Simulation summary

r²SCAN run on ordered Cs0.25Rb0.5Na0.25F (#44) finished: electron effective mass = 0.53 mₑ
GGA-PBEsol run on LiVTe2 (P63/mmc), on the lattice of LiNbTe2 (remark: without LO-TO splitting) finished: ω_max(Γ) = 309 cm⁻¹
PET-OMat-S (machine-learned potential) run on SrZnSn (#194) finished: average volume per atom = 28.5 A^3/atom
MS-B86bl run on MgSc2In (#47) (remark: doubtful) finished: average Fermi velocity = 2.468 10⁵ m/s
GGA-PBEsol run on MoRh2 (#71) finished: polycrystalline transverse sound velocity = 3.411 km/s, θD from elastic constants = 470.3 K
GGA-PBEsol run on Ca4Pt (#10) finished: near-Fermi-level density of states (DOS, window half-width ≈ 0.2 eV) = 0.670 states/eV per atom, Hill shear modulus = 7.98 GPa, Hill-averaged Young's modulus = 21.18 GPa, Hill-averaged Poisson ratio = 0.328, longitudinal sound velocity vl (polycrystalline) = 3.050 km/s, polycrystalline transverse sound velocity = 1.544 km/s
HSE run on Ir6Zn3ZrAl2 (Immm), +0.75% biaxial strain in the (100) plane finished: average volume per atom = 14.2 A^3/atom
r²SCAN run on Be2PN3 (Cmc21), at 5 GPa finished: longest P–X distance (X = first-shell neighbor) = 1.693 Å, volume change = -2.056 %
AM05 run on ZrAu4Ag (#12) (remark: doubtful: the cells may differ in a second way, such as a distortion that only some of them made, so their differences needn't come from the stated change) finished: near-Fermi-level density of states (DOS, window half-width ≈ 0.2 eV) = 0.471 states/eV per atom
GGA-PBEsol run on Nb2TaMo (Pmmm), on the lattice of Nb2WMo finished: near-Fermi-level density of states (DOS, window half-width ≈ 0.2 eV) = 1.089 states/eV per atom, average Fermi velocity = 5.578 10⁵ m/s
SCAN+rVV10 run on ZnO (#160) finished: average volume per atom = 11.7 A^3/atom; vs experiment: ZnO (P63mc): volume = 11.90 Å³/atom (293 K, diffraction)
GGA-PBEsol run on Na2MgSiS4 (#121) finished: average volume per atom = 19.7 A^3/atom
HSE run on LiMoOsAl (#216), -2.4% biaxial strain parallel to (001) (remark: without LO-TO splitting) finished: ω_max(Γ) = 499 cm⁻¹
PBEsol+SOC run on Na3VH6 (#148), lattice fixed to that of Na3CrH6 finished: near-Fermi-level density of states (DOS, window half-width ≈ 0.2 eV) = 0.691 states/eV per atom, maximum spin magnetic moment on a single atom = 1.732 μB, largest orbital moment magnitude on any atom = 0.076 μB
r²SCAN run on CoIr7 (#225) finished: E_f = 0.00 eV per atom
GGA-PBEsol run on Hf2TiAu9 (#164) finished: near-Fermi-level density of states (DOS, window half-width ≈ 0.4 eV) = 1.052 states/eV per atom, spin polarisation of the electronic states near the Fermi level = 15.93 %, maximum spin magnetic moment on a single atom = 1.205 μB, alloy formation enthalpy from the Pm-3m parent compounds TiAu3 and HfAu3 = -2.712 meV/atom
r²SCAN run on Cs2KYCl6 (#225), lattice fixed to that of Cs2KScCl6 finished: average distance from each atom to its closest neighbor = 2.875 Å, mean distance d_avg of the 6 nearest atoms from the Y site = 2.594 Å
GGA-PBEsol run on HfTi2Au9 (#164) finished: average volume per atom = 17.3 A^3/atom
LDA run on ordered In0.5Ga0.5As (#8) finished: alloy formation enthalpy from the P63mc parent compounds InAs and GaAs = 8.430 meV/atom
GGA-PBEsol run on KAg2AlF6 (#225) finished: average volume per atom = 14.7 A^3/atom
HSE run on VNbC (#160) finished: softest optical mode frequency at q = 0 (negative if unstable) = 215.9 cm⁻¹
rev-vdW-DF2 run on NbGe2 (#139) finished: average volume per atom = 16.3 A^3/atom
HSE run on GaAs (#136), +1.2% biaxial strain parallel to (001) finished: softest optical mode frequency at q = 0 (negative if unstable) = 32.47 cm⁻¹
GFN1-xTB (tight binding) run on Ge3Si7 (R3m) finished: hole effective mass mh* harmonically averaged over directions = 0.247 mₑ, Hill shear modulus = 42.08 GPa, Hill-averaged Young's modulus = 107.5 GPa, elastic tensor component C11 = 143.6 GPa, elastic tensor component C12 = 52.83 GPa